Q: What does r2SCAN give for metaboric acid (P212121, #19)?
A: The volume is 6.9 Å³ per atom.
Measurements on HBO2 (P21/c) find a volume of 8.87 Å³/atom (diffraction).

Task: estimate the r²SCAN+rVV10 result for ZnNb2Se4 (Pnnm, #58) (treated as non-magnetic).
Answer: volume 19.7 Å³ per atom

Task: estimate the r²SCAN+rVV10 result for LaYSiS5 (P212121, #19).
Answer: volume 24.0 Å³ per atom

Q: What does r2SCAN give for Fe2SnGe (P4/nmm)?
A: The volume is 17.2 Å³ per atom.

Q: What does r2SCAN give for SrRhN4 (Fmmm, #69)?
A: The volume is 14.0 Å³ per atom.

Task: estimate the r2SCAN result for lithium barium orthosilicate (P63cm, #185).
Answer: volume 12.5 Å³ per atom
When it is measured, the volume is 12.55 Å³/atom (298 K, diffraction).

Task: estimate the r2SCAN result for Zn3CoTaN4 (P1, #1).
Answer: volume 12.8 Å³ per atom

Q: What does r2SCAN give for Ca2TiSe4 (Cm, #8)?
A: The volume is 25.8 Å³ per atom.

Q: What does r²SCAN+rVV10 give for YC3N5 (P2/m)?
A: The volume is 13.7 Å³ per atom.

Task: estimate the r²SCAN+rVV10 result for Ba2Zn4Mn2As2Te5 (I-4m2, #119).
Answer: volume 27.6 Å³ per atom

Q: What does r2SCAN give for Hf9Zr5Ge2O32 (P-42m, #111)?
A: The volume is 11.0 Å³ per atom.

Task: estimate the r2SCAN result for MoPdAg2 (P4/nmm, #129).
Answer: volume 16.1 Å³ per atom

Q: What does r2SCAN give for parkerite (Ni3Bi2S2)?
A: The volume is 18.4 Å³ per atom.
Experimentally, Ni3Bi2S2 (C2/m) has a volume of 18.28 Å³/atom (diffraction).

Q: What does r2SCAN give for Ta5N3 (Cmc21, #36)?
A: The volume is 12.8 Å³ per atom.

Task: estimate the r²SCAN+rVV10 result for BiGaO3 (Cm, #8).
Answer: volume 12.8 Å³ per atom

Q: What does r2SCAN give for spinel zinc indate (Fd-3m, #227)?
A: The volume is 12.7 Å³ per atom.

Q: What does r2SCAN give for BiPoONF2 (Pmm2, #25)?
A: The volume is 15.0 Å³ per atom.

Q: What does r²SCAN+rVV10 give for Ga4Se3S (P3m1)?
A: The volume is 23.7 Å³ per atom.

Q: What does r2SCAN give for Cu2MoO5 (I41/a, #88)?
A: The volume is 11.7 Å³ per atom.

Task: estimate the r2SCAN result for Zr5Co5Bi3 (R3m, #160).
Answer: volume 19.0 Å³ per atom

Task: estimate the r2SCAN result for Ta3Ni2Ga (C2/m).
Answer: volume 14.5 Å³ per atom

Q: What does r²SCAN+rVV10 give for AuRuF7 (P21/c, #14)?
A: The volume is 14.3 Å³ per atom.

Q: What does r2SCAN give for YThAu2AlSn (P-4m2, #115)?
A: The volume is 25.6 Å³ per atom.

Q: What does PBEsol give for Y6Co13Cu5 (R-3m, #166)?
A: The volume is 14.1 Å³ per atom.